Simulation summary

PBEsol run on α-NiS (P6₃/mmc), +1.2% isotropic strain within the (112̄0) plane finished: average volume per atom = 13 Å^3/atom [lab value: unstrained NiS (P63/mmc): volume = 13.71 Å³/atom (300 K, diffraction)]